optB88-vdW gives TaWSe2Te2 [P-6m2] (-2% axial strain in the [1-100] direction) a D(E) averaged from about 0.2 eV below to about 0.2 eV above E_F of 0.534 states/eV per atom, a strain energy of 4.037 meV/atom and a uniaxial tensile stress (negative in compression) of -2.644 GPa.
LDA gives Cu2Mn2AsSb [P4mm] (-1.2% axial strain in the [001] direction) (remark: not the ground state) a D(E) averaged from about 0.2 eV below to about 0.2 eV above E_F of 0.572 states/eV per atom, a spin polarisation in the vicinity of the Fermi level of -40.26 % and a max. atomic spin moment m_s of 3.933 Bohr magnetons.
AM05 predicts that Ti5W3 [Im-3m] has a D(E) averaged from about 0.2 eV below to about 0.2 eV above E_F of 1.678 states/eV per atom.
PBEsol predicts that Ti2Ru4IrAl3 [P4mm] has a D(E) averaged from about 0.2 eV below to about 0.2 eV above E_F of 0.480 states/eV per atom.
PBEsol gives Mo2Co2Ni [I4/mmm] (+0.75% biaxial strain in the (110) plane) a D(E) averaged from about 0.2 eV below to about 0.2 eV above E_F of 1.119 states/eV per atom, a spin polarisation in the vicinity of the Fermi level of -54.51 %, a max. atomic spin moment m_s of 1.104 Bohr magnetons, a strain energy of 0.750 meV/atom and an average of the two in-plane principal stresses (tension taken as positive) of 1.260 GPa.
PBEsol gives Mn2Fe2CoNi3 [P4mm] (+3% equibiaxial strain in (001), other strain components zero) a D(E) averaged from about 0.2 eV below to about 0.2 eV above E_F of 1.231 states/eV per atom, a spin polarisation in the vicinity of the Fermi level of 26.81 %, a max. atomic spin moment m_s of 2.619 Bohr magnetons, a strain energy of 23.39 meV/atom and an average of the two in-plane principal stresses (tension taken as positive) of 11.43 GPa.
LDA predicts that Hf2ZrC2N [P3m1] (+1.2% isotropic strain within the (0001) plane) has a D(E) averaged from about 0.2 eV below to about 0.2 eV above E_F of 0.175 states/eV per atom.
PBEsol predicts that B2 MgAu (external pressure of 4 GPa) has a D(E) averaged from about 0.2 eV below to about 0.2 eV above E_F of 0.262 states/eV per atom, a mean Fermi speed of 13.12 10⁵ m/s and a T_m of 1662 K. Experiment gives MgAu (Pm-3m) at ambient pressure a melting point of 1423 K.